Calculated properties

We ran GGA-PBE on AgCoNiAl₃ (P3m1, no. 156) and found that its DOS within ~0.2 eV of EF is 0.453 states/eV per atom. When Y₂AgGa (P4/mmm, no. 123) is calculated with GGA-PBE, the ΔEf is -0.49 eV per atom. We ran WC on cubic magnesium silicide and found that its longitudinal wave speed cL in a polycrystal is 7.650 km/s, its shear sound speed (polycrystalline) is 4.795 km/s and its Debye temperature from elastic constants is 568.8 K. When Mg2Si (Fm-3m) is measured, the Debye temperature is 578 K (from elastic constants, from measured elastic constants). When Ta2CrC2 (R-3m) (spins alternating (11-20) planes) is calculated with GGA-PBEsol, the mass density is 12.56 g/cm3 and the mean nearest-neighbour distance is 2.111 Å. We ran GGA-PBEsol on ordered CdS₀.₅Se₀.₅ (P4̄m2, no. 115) (P4̄m2 atomic arrangement with 33% mixed pairs) and found that its relative energy vs. I212121 ordering is 0.698 meV per atom. When TiTaCN (Cm, no. 8) is calculated with GGA-PBEsol, the calculated bandgap is 0.00 eV. When W₃ReS₈ (Pmm2, no. 25) (+2.4% [001] uniaxial strain, lateral dimensions fixed) is calculated with PBE+D3(BJ), the DOS within ~0.4 eV of EF is 0.219 states/eV per atom, the E(ε) − E(0) is 6.178 meV per atom and the σ_uniaxial (tensile > 0) is 4.676 GPa. We ran GGA-PBEsol on Sr2HfZrO6 (P4/mmm) and found that its mean atomic volume is 14.0 Å3/atom. When ordered Sn₀.₅Ge₀.₅Se (R3̄m, no. 166) ((0001) plane strained biaxially by +0.5%) is calculated with PBEsol+SOC, the E(ε) − E(0) is 0.341 meV per atom and the mean in-plane stress σ∥ (positive = tensile) is 0.455 GPa. We ran GGA-PBE on HfO2 (P42/nmc) (-3.6% biaxial strain in the (100) plane) (remark: doubtful) and found that its directional harmonic mean hole mass ⟨1/mh*⟩⁻¹ is 2.953 m_e. When W3MoSi8 (P2/m) is calculated with optB86b-vdW (remark: doubtful: it includes the strain energy of another functional's geometry), the ΔEf is -0.36 eV per atom. We ran PBE+D3(BJ) on CuIn (R3̄m, no. 166) and found that its DOS within ~0.2 eV of EF is 0.360 states/eV per atom, its Fermi-surface average of vF is 12.05 10⁵ m/s and its ΔE relative to P3m1 is -49.72 meV per atom. We ran GFN1-xTB (tight binding) on Ga2AlP2As (Imm2) and found that its Voigt–Reuss–Hill shear modulus is 36.04 GPa and its Young's modulus (Voigt–Reuss–Hill average) is 91.35 GPa. When FeNi₃ZnAl₃ (P4mm, no. 99) is calculated with LDA, the ΔEf is -0.54 eV per atom. We ran PET-MAD-S 1.6 (machine-learned potential) on LiTaO3 (R-3c) (at 8 GPa) and found that its mean atomic volume is 10.1 Å3/atom. Measurements on LiTaO3 (R3c) at ambient pressure find a volume of 10.57 Å³/atom (293 K, diffraction). We ran PET-OMAD-S (machine-learned potential) on Ti₂NbMoSi₄ (Pmm2, no. 25) and found that its ΔEf is -0.49 eV per atom. When Zr2InC MAX phase (P63/mmc) (-1% biaxial strain in the (0001) plane) is calculated with LDA, the E(ε) − E(0) is 4.016 meV per atom and the mean in-plane stress σ∥ (positive = tensile) is -3.178 GPa. When GeC (R-3m) (on the lattice of SiC) is calculated with GGA-PBE, the calculated smallest direct gap is 2.128 eV. We ran GGA-PBEsol on TaVNbCN2 (Amm2) and found that its mean atomic volume is 10.7 Å3/atom. When CdCoO₃ (P4/mmm, no. 123) (initial symmetry P4/mbm) is calculated with LDA+U (remark: doubtful: it includes the strain energy of another functional's geometry), the ΔE relative to P4/mmm is 0.21 meV per atom. We ran GGA-PBE on Li₄CaCdGe₂ (R3̄m, no. 166) and found that its ΔEf is -0.31 eV per atom. When TlAlH₄ (I4̄m2, no. 119) is calculated with GGA-PBE, the mass density is 4.236 g/cm3, the mean nearest-neighbour distance is 1.834 Å, the a-axis lattice constant is 6.795 Å, the c-axis lattice parameter is 3.997 Å and the mean distance between the thallium site and the 8 closest atoms is 2.844 Å. We ran GGA-PBE on ordered Hf₀.₂₅Ti₀.₇₅O₂ (Cmmm, no. 65) (+4.5% biaxial (010) strain at constant perpendicular cell length) and found that its calculated bandgap is 1.68 eV. When TiTaO₄ (I4̄m2, no. 119) is calculated with CHGNet 0.3.0 (machine-learned potential), the lowest q = 0 optical phonon frequency ν_opt (minus sign if imaginary) is 35.30 cm^-1. When Hg₅S₂SeTe₂ (I4mm, no. 107) is calculated with optB88-vdW, the DOS within ~0.2 eV of EF is 0.500 states/eV per atom. When In₄Sb₂STe₈ (C2/m, no. 12) is calculated with r2SCAN+rVV10, the mean atomic volume is 31.2 Å3/atom. When ZrSi₂N₄ (P2₁/m, no. 11) is calculated with GGA-PBE, the calculated smallest direct gap is 1.885 eV. When ordered Ge₁.₅Si₁.₅N₄ (C2, no. 5) is calculated with GGA-PBEsol, the a-axis lattice constant is 9.366 Å, the cell length b is 6.638 Å, the c-axis lattice parameter is 6.577 Å, the mass density is 4.714 g/cm3, the mean nearest-neighbour distance is 1.763 Å and the conventional unit cell angle β is 134.5 deg. We ran SevenNet-l3i5 (machine-learned potential) on Co6PtNi (P-6m2) (-1.6% uniaxial strain along [0001]) and found that its mean atomic volume is 11.4 Å3/atom. When Ba₂TaSnO₆ (P4/mmm, no. 123) is calculated with SevenNet-l3i5 (machine-learned potential) (remark: without LO-TO splitting), the top zone-centre optical mode is 637 cm^-1. When Ta₂Si (ditantalum silicide) (I4/mcm, no. 140) ((100) plane strained biaxially by -1%) is calculated with GGA-PBEsol (remark: doubtful: it includes the strain energy of another functional's geometry), the E(ε) − E(0) is 8.999 meV per atom. We ran optB88-vdW on GeTi₃O₈ (P2/m, no. 10) and found that its mean atomic volume is 10.4 Å3/atom.